PtCu3 (I4/mmm, no. 139) / LDA (remark: doubtful: it includes the strain energy of another functional's geometry) / heat of formation -0.1 eV atom⁻¹; vs experiment: PtCu3 (Pm-3m): formation enthalpy -43.19 kJ/mol (powder, direct synthesis calorimetry)
Ag2GaS3 (Cc), (010) surface, 17.9 Å film / vdW-DF-cx / computed bandgap energy 0.0 eV
W4MoS6Te4 (Cm, no. 8), isolated sheet, thickness of 2 layers / rVV10 (remark: doubtful) / ionization energy 4.4 eV
PdTeO3 (P21/m, no. 11) / HSE06 / computed direct gap Eg,dir 2.463 eV / hole effective mass mh* harmonically averaged over directions 1.488 m_0
Mg5VO6 (C2/m, no. 12), (010) face, 4.5-Å-thick slab / MACE-MPA-0 (machine-learned potential) / γ_surf 1.6 J m-2
Pd4Ni4Pt (I4/mmm, no. 139) / LDA / magnetic moment 0.5 μ_B/atom
Fe5Co2Pt2Ni (P4mm) / r2SCAN+rVV10 / magnetic moment 2.1 μ_B/atom
W2O3I4 (C2/m) / PBEsol / computed bandgap energy 0.0 eV
Bi2O2ClBr (P4mm, no. 99), isolated sheet, thickness of 2 layers / HSE06@PBE / computed bandgap energy 3.3 eV
TlSn2Br5 (Fmmm, no. 69), indium atom occupying a tin lattice site, 1 in every 8 substituted / DD-PBE0 / computed maximum gap around the Fermi energy 1.394 eV / computed HOMO-LUMO energy gap ΔEHL 1.335 eV / net spin magnetisation per cell 1 μB / largest local magnetic moment (spin contribution) 0.355 μB
Ca2ZrSnS6 (P21/c, no. 14), (010) face, 14.0-Å-thick slab / r²SCAN (remark: doubtful: it includes the strain energy of another functional's geometry) / γ_surf 0.6 J m-2
Mo5Ir4Rh (P4/mmm) / PBEsol+SOC / near-Fermi-level density of states (DOS, window half-width ≈ 0.4 eV) 0.648 states/eV per atom